Simulation summary

[DFT-HSE06] Hf2TaMoSi2 (space group Pmc21), V substituting for Ta, 1 in 4: electronic density of states near the Fermi level (within about 0.4 eV) = 0.216 states/eV per atom
[PBEsol+U] Cs4Fe4TeI15 (space group P1) (remark: not the ground state): max. atomic spin moment m_s = 3.930 μ_B
[GAM] Fe2Co3Ge (space group P-3m1), neutral Co vacancy (next to 5 Fe and 3 Ge), 36-atom cell: net μ_spin per cell = 62.36 μ_B, max. atomic spin moment m_s = 3.049 μ_B
[DFT-PBEsol] Cs3K2RbSb2 (space group P3m1), (11-20) face, 9.2 Å film: mean nearest-neighbor separation = 3.619 angstrom, film thickness t from the outermost nuclear positions = 7.132 angstrom, minimum atomic pair distance r_min = 3.394 angstrom
[DFT-PBEsol] O15Sr5Ta4 (space group P-3m1): volume = 13.2 Å³/atom
[DFT-PBEsol] MnScSi, (100)-oriented film, about 8 Å thick (on the ordered crystal's own axes), with V for the outermost Mn: electronic density of states near the Fermi level (within about 0.2 eV) = 0.790 states/eV per atom, spin polarization near the Fermi level = -10.87 %, max. atomic spin moment m_s = 0.661 μ_B
[DFT-PBEsol] SiGeO4 (space group Cmmm): cell parameter a = 6.062 angstrom, unit-cell edge length b = 6.129 angstrom, lattice constant c = 2.785 angstrom, volumetric mass density = 5.286 g/cm^3, mean nearest-neighbor separation = 1.809 angstrom, minimum atomic pair distance r_min = 1.799 angstrom
[HSE06@PBE] 2H-MoSSe (space group P63mc), sheet, 3 layers: theoretical band-gap energy = 0.68 eV; vs experiment: MoSSe (P3m1): optical gap 1.78 eV (film, 1 layer, 0 K, photoluminescence of the neutral exciton)
[DFT-r2SCAN] ScV2Ga4 (space group I4/mmm), (101) surface, 4.0 Å film: electronic density of states near the Fermi level (within about 0.2 eV) = 0.868 states/eV per atom
[PBEsol+DMFT] FeMnPtTi (space group F-43m): largest local d moment surviving at long times in the paramagnet = 3.601 μ_B, maximum equal-time d-shell moment = 3.745 μ_B
[DD-RSH-CAM] Pb3O4 (space group P42/mbc), Tl substituting for Pb (3-fold site), 1 in 12: theoretical widest gap in the density of states around E_F = 1.659 eV, theoretical E_LUMO − E_HOMO = 1.659 eV, net μ_spin per cell = 1 μ_B, max. atomic spin moment m_s = 0.152 μ_B; vs experiment: Pb3O4 (P42/mbc): band gap 2.1 eV (n-type)
[DFT-PBEsol] LiTaIrAl (space group F-43m), neutral Ta vacancy, 32-atom cell, from the pure elements: E_form = 2.96 eV
[DFT-HSE06] Fr4P2Zn (space group R-3m): theoretical widest gap in the density of states around E_F = 0.971 eV, theoretical E_LUMO − E_HOMO = 0.971 eV
[DFT-HSE06] Cr2O4Ti (space group Fddd), neutral chromium-on-titanium antisite defect, 28-atom cell: theoretical widest gap in the density of states around E_F = 2.611 eV, theoretical E_LUMO − E_HOMO = 2.611 eV, net μ_spin per cell = 2 μ_B, max. atomic spin moment m_s = 3.171 μ_B
[DFT-r2SCAN] GaRhTiV (space group F-43m): max. atomic spin moment m_s = 2.422 μ_B
[DFT-r2SCAN] Co5FeZn2 (space group I4/mmm): total magnetic moment per atom = 1.34 μB/atom
[DFT-PBEsol] Ge8SSe3Te4, free-standing 2D crystal: enthalpy of mixing from the two-dimensional end members Ge2SeTe and Ge2STe of the same structure type = -0.450 meV per atom
[DFT-r2SCAN] BiCdGaTe (space group Cm): volume = 33.6 Å³/atom
[GAM] CuNi2Ru (space group R3m): electronic density of states near the Fermi level (within about 0.2 eV) = 1.338 states/eV per atom, average Fermi velocity = 2.507 10⁵ m/s, spin polarization near the Fermi level = -30.97 %, max. atomic spin moment m_s = 0.688 μ_B
[r2SCAN+rVV10] F2ORe (space group C2/m): electronic density of states near the Fermi level (within about 0.2 eV) = 0.186 states/eV per atom
[DFT-PBEsol] N2STe2Y4 (space group C2/m) (remark: without LO-TO splitting): highest optical phonon frequency at Γ = 639 cm^-1
[PET-MAD-S 1.6 (machine-learned potential)] Ba8Ga2Zn (space group P-1), neutral gallium monovacancy, 33-atom cell, from the pure elements: E_form = 1.69 eV
[MS-PBEl] SrCaAg (space group C2/m), (001) surface, 21.7 Å film: electronic density of states near the Fermi level (within about 0.2 eV) = 0.799 states/eV per atom
[DFT-HSE06] KS2Tb (space group R-3m): theoretical E_LUMO − E_HOMO = 3.055 eV, max. atomic spin moment m_s = 5.900 μ_B
[SevenNet-l3i5 (machine-learned potential)] CuMnPt3 (space group Cmcm), (001) face, 7.7 Å film (remark: not the ground state): surface formation energy = 1.90 J m-2
[PET-OMat-S (machine-learned potential)] Fe2Pd2Ni5 (space group C2/m): Debye characteristic temperature from elastic data = 406.0 K
[DFT-HSE06] Ir2NiRu3 (space group P3m1), (11-20) face, 8.1 Å film (remark: doubtful: it includes the strain energy of another functional's geometry): surface formation energy = 3.35 J m-2
[DFT-r2SCAN] HfMg3Zr12 (space group P4/mmm), neutral hafnium-on-magnesium antisite defect (site 2 of 2), 32-atom cell: electronic density of states near the Fermi level (within about 0.4 eV) = 1.121 states/eV per atom
[DFT-PBEsol] AgLaS2SrTe (space group Cmcm), bismuth-on-tellurium substitution, 25% Bi (remark: doubtful: the k-mesh, or the interpolation on it, may be too coarse): theoretical widest gap in the density of states around E_F = 0.279 eV
[DFT-PBEsol] Mg4ZrTi3O12 (space group P-1) (remark: doubtful): conduction-band effective mass = 0.97 mₑ
[r2SCAN+D4] Mg2S2SeZn (space group Cmc21), (100) face, 17.9 Å film: conduction band minimum below the vacuum level = 2.75 eV
[optB86b-vdW] AgInLa4 (space group P4/mmm): electronic density of states near the Fermi level (within about 0.2 eV) = 1.289 states/eV per atom